Calculated properties

MACE-MPA-0 (machine-learned potential) gives PdSe2 (Pa-3, cubic) a volume of 20.4 Å^3/atom. In the lab, PdSe2 (Pbca) shows a volume of 21.20 Å³/atom (diffraction).

LDA predicts that ordered Sn0.75Si0.25O2 (Immm, orthorhombic) has a volume of 10.8 Å^3/atom.

LAK gives Ti2PbBaO6 (Pmm2, orthorhombic) a volume of 13.6 Å^3/atom.

PET-OMat-S (machine-learned potential) predicts that L10-ordered GaMn has a volume of 13.5 Å^3/atom.

PET-OMat-S+D3(BJ) (machine-learned potential) predicts that ZrTe5 (Cmcm, orthorhombic) has a volume of 32.0 Å^3/atom.

rigid-ion Morse (force field) gives ZrGeO4 (I-4m2) (remark: doubtful: it relaxed to a cell whose proportions differ from the given one's by over 8%) a volume of 12.3 Å^3/atom. When ZrGeO4 (I41/a) is measured, the volume is 10.41 Å³/atom (diffraction).

GGA-PBEsol gives VTaC2 (P4/mmm, tetragonal) a volume of 10.0 Å^3/atom.

PET-OMAD-S+D3(BJ) (machine-learned potential) gives AlAs a volume of 22.2 Å^3/atom. Experiment gives it a volume of 22.67 Å³/atom (diffraction).

LDA gives NiPbI4 (C2/m, monoclinic) a volume of 33.0 Å^3/atom.

PET-OMat-S (machine-learned potential) gives lonsdaleite-type Sn a volume of 36.8 Å^3/atom. In the lab, Sn (I41/amd) shows a volume of 27.05 Å³/atom (diffraction).

GGA-PBEsol predicts that Co3Pt2PdO6 (C2/m, monoclinic) has a volume of 10.1 Å^3/atom.

GGA-PBEsol predicts that Ga3Al2InSb6 (Cm) (remark: doubtful: the cells may differ in a second way, such as a distortion that only some of them made, so their differences needn't come from the stated change) has a volume of 23.5 Å^3/atom.

rVV10 gives BiSnSbTe4 (R-3m, rhombohedral) a volume of 34.8 Å^3/atom.

SevenNet-l3i5+D3(BJ) (machine-learned potential) gives TiMg2SiO6 (R3, rhombohedral) a volume of 9.6 Å^3/atom.

GGA-PBEsol gives Ti3SiC4 (P-43m, cubic) a volume of 12.3 Å^3/atom.

LDA predicts that MoB (I4_1/amd, tetragonal) has a volume of 10.0 Å^3/atom. In experiments on MoB (I41/amd), the volume is 10.23 Å³/atom (diffraction).